- cubic Ca6Mg2N [Fm-3m]: r2SCAN mean atomic volume 30.6 Å³ per atom
- monoclinic ordered Mg2Al0.5Ga1.5Te2Se3 [Cm]: rev-vdW-DF2 mean atomic volume 25.9 Å³ per atom
- orthorhombic ordered Ga0.125Al0.875Sb [Pmm2]: HSE06 mean atomic volume 29.3 Å³ per atom
- tetragonal Mg3Zn2In [P4/mmm]: PET-OMat-S (machine-learned potential) mean atomic volume 19.9 Å³ per atom
- CdZn2S3 [Imm2]: Stillinger-Weber (force field) mean atomic volume 21.3 Å³ per atom
- Y2NiAl4Si2 [I4/mmm]: PET-OMat-S (machine-learned potential) mean atomic volume 18.1 Å³ per atom
- CoPd2Al3 [P4/mmm]: PBEsol mean atomic volume 13.2 Å³ per atom
- triclinic CuAg3Hg2Sn2S4Se4 [P1]: r2SCAN mean atomic volume 25.4 Å³ per atom
- tetragonal Pb4GeTe5 [I4]: PBEsol mean atomic volume 32.1 Å³ per atom
- MnCuIn2 [P4/mmm]: SevenNet-0 (machine-learned potential) mean atomic volume 17.5 Å³ per atom
- monoclinic ordered ZrS0.5SeTe0.5 [Cm]: rVV10 mean atomic volume 27.1 Å³ per atom
- Pt [Fm-3m]: PBEsol mean atomic volume 15.0 Å³ per atom; vs lab value: volume 15.09 Å³/atom (diffraction)
- BaIr2 [P4332]: SevenNet-l3i5 (machine-learned potential) mean atomic volume 26.2 Å³ per atom
- monoclinic Co3CuAl4 [P2/m]: r2SCAN mean atomic volume 11.9 Å³ per atom
- Ru4Co3NiAl8 [I4/mmm]: PET-OMat-S (machine-learned potential) mean atomic volume 12.7 Å³ per atom
- Pd2Au3In2 [C2/m]: r2SCAN mean atomic volume 17.7 Å³ per atom